DFT-LDA gives LiIn₃P₂Te₂ in P-4m2, no. 115 a volume of 27.8 Å³ per atom. optB88-vdW predicts that YLuN2 in P-3m1 has a volume of 14.0 Å³ per atom. PET-OMat-S (machine-learned potential) gives Zr₂AgNi₃In₂ in P-4m2, no. 115 (+1.5% strain applied along the [001] axis) a volume of 16.7 Å³ per atom. In the lab, C3S8 (P-1) at ambient pressure shows a volume of 20.98 Å³/atom (diffraction). MACE-MPA-0+D3(BJ) (machine-learned potential) predicts that C₃S₈ in P-1, no. 2 (3 GPa) has a volume of 17.7 Å³ per atom. PET-OMat-S (machine-learned potential) gives Ge3STe2 in Cm a volume of 26.2 Å³ per atom. AM05 gives LaScAl₂O₆ in P4/mmm, no. 123 a volume of 10.1 Å³ per atom. MACE-MPA-0 (machine-learned potential) predicts that Co3Pt5 in P4/mmm has a volume of 14.1 Å³ per atom. r2SCAN meta-GGA gives CdSc₄Ir₂ in R-3m, no. 166 a volume of 19.8 Å³ per atom. PET-OMAD-S (machine-learned potential) gives MoP₂ in Cmc2₁, no. 36 (+0.75% strain applied along the [100] axis) a volume of 14.4 Å³ per atom. SevenNet-l3i5 (machine-learned potential) gives Zr₃NiGa₂Al₃ in P-62m, no. 189 a volume of 17.2 Å³ per atom. PET-OMAD-S (machine-learned potential) predicts that TaTi₃C₂Ge₂ in Pmm2, no. 25 (-1.6% strain applied along the [001] axis) has a volume of 13.8 Å³ per atom. WC predicts that PbGe₃ in P-4m2, no. 115 (biaxially strained by -1% in the (110) plane) has a volume of 26.7 Å³ per atom. As measured, CO2 (Pa-3) at ambient pressure has a volume of 14.82 Å³/atom (150 K, diffraction). DFT-LDA gives CO2 in R-3c (at 1 GPa) a volume of 11.7 Å³ per atom. DFT (PBEsol) gives Ca₂In₃Cu₂ in C2/m, no. 12 a volume of 21.7 Å³ per atom. GAM predicts that Cs₃RhH₆ in Fm-3m, no. 225 has a volume of 20.5 Å³ per atom. DFT (PBEsol) gives ordered PbS₀.₅Te₀.₅ in R3m, no. 160 (biaxially strained by -1% in the (0001) plane) a volume of 29.0 Å³ per atom. Experiment gives unstrained Bi2Ge3O9 (P63/m) a volume of 14.86 Å³/atom (diffraction). PET-OMAD-S+D3(BJ) (machine-learned potential) gives Bi2Ge3O9 in P63/m (-1.2% biaxial strain in the (11-20) plane) a volume of 14.2 Å³ per atom. MACE-MPA-0 (machine-learned potential) predicts that YSc2InN4 in P2/m has a volume of 12.6 Å³ per atom. SevenNet-0 (machine-learned potential) predicts that Ni3In4Sn in P4mm (+1.5% uniaxial strain along [110]) has a volume of 18.7 Å³ per atom. In the lab, MoN (P63mc) shows a volume of 10.01 Å³/atom (diffraction). r2SCAN meta-GGA predicts that B1-MoN has a volume of 10.1 Å³ per atom. DFT (PBEsol) predicts that Cs₃TaSe₄ in I-42m, no. 121 (1.5 GPa) has a volume of 44.9 Å³ per atom. HSE06 hybrid DFT predicts that CaLaFe₄Ge₄ in P4/mmm, no. 123 has a volume of 18.6 Å³ per atom. r2SCAN meta-GGA gives MgCd₅ZnTe₇ in R3m, no. 160 (-2% strain applied along the [11-20] axis) a volume of 33.8 Å³ per atom. Measurements on AgAlSe2 (I-42d) find a volume of 23.83 Å³/atom (diffraction). PET-MAD-S 1.6 (machine-learned potential) predicts that AgAlSe₂ in I4/mcm, no. 140 has a volume of 21.8 Å³ per atom. r2SCAN meta-GGA gives IrGa2O6 in Pnnm (+1% uniaxial strain along [100]) a volume of 10.9 Å³ per atom. PBEsol+D3(BJ) gives tetragonal Cu₂CdGeSe₄ a volume of 22.0 Å³ per atom. HSE06 hybrid DFT gives Zn₄MnSe₄Te in I-4, no. 82 a volume of 24.8 Å³ per atom. DFT (PBEsol) gives PtPdSi₂ in P2₁/m, no. 11 a volume of 14.8 Å³ per atom. DFT (PBEsol) predicts that CuZn₅O₆ in P3m1, no. 156 (remark: doubtful: the cell isn't fully relaxed) has a volume of 11.7 Å³ per atom. PET-MAD-S 1.6 (machine-learned potential) predicts that Ti₂TaMoC₃ in P-1, no. 2 has a volume of 11.8 Å³ per atom. r2SCAN+D3(BJ) predicts that Hf₂ZrO in Cc, no. 9 (biaxially strained by +0.5% in the (001) plane) has a volume of 17.3 Å³ per atom. In experiments on unstrained TaSe2 (P63/mmc), the volume is 21.58 Å³/atom (diffraction). HSE06+D3(BJ) gives TaSe₂ in Fmm2, no. 42 (biaxially strained by -2% in the (010) plane) a volume of 20.0 Å³ per atom.